DFT results

1. double perovskite Sr₂CuTeO₆: DFT-r2SCAN average volume per atom 12.6 Å^3/atom; vs expt.: volume 12.49 Å³/atom (diffraction)
2. marcasite-type NiAs₂, +1.5% biaxial strain parallel to (001): DFT-PBEsol average volume per atom 16.3 Å^3/atom; vs expt.: unstrained NiAs2 (Pnnm): volume 16.29 Å³/atom (diffraction)
3. MoNi₅Al₄ (space group P4/mmm): PET-OMat-S (machine-learned potential) average volume per atom 12.2 Å^3/atom
4. NpNi₂Si₂ (space group I4/mmm), +2.25% biaxial strain parallel to (110): SevenNet-0 (machine-learned potential) average volume per atom 15.0 Å^3/atom
5. TaTi₂SiC₄ (space group P3m1): DFT-r2SCAN average volume per atom 12.7 Å^3/atom
6. GaB4As3PSb (space group P1), at 12 GPa: DFT-PBEsol average volume per atom 14.2 Å^3/atom
7. CaNiO₂ (space group P4/mmm): DFT-r2SCAN average volume per atom 11.4 Å^3/atom
8. In₂Ga₂BAs₅ (space group R3m), -1.5% biaxial strain parallel to (0001): DFT-r2SCAN average volume per atom 22.7 Å^3/atom
9. Ni4In2SnSb (space group Pm): DFT-PBEsol average volume per atom 15.8 Å^3/atom
10. CuAl (space group Pm3̄m): PET-OMat-S (machine-learned potential) average volume per atom 13.2 Å^3/atom; vs expt.: CuAl (C2/m): volume 14.03 Å³/atom (diffraction)
11. Hf₃VS₈ (space group R3̄m): rev-vdW-DF2 average volume per atom 21.4 Å^3/atom
12. In₄Al₂NAs₅ (space group P3m1): DFT-PBEsol average volume per atom 24.1 Å^3/atom
13. Nb₃MoAs₆ (space group Cm), 12 GPa: DFT-r2SCAN average volume per atom 17.1 Å^3/atom
14. CoCu (space group Pm3̄m): PET-OMat-S (machine-learned potential) average volume per atom 11.3 Å^3/atom
15. BaRu₂SiP (space group I4mm): DFT (LDA) average volume per atom 18.8 Å^3/atom
16. Rh2NiAl4 (space group R-3m): PET-OMat-S (machine-learned potential) average volume per atom 14.4 Å^3/atom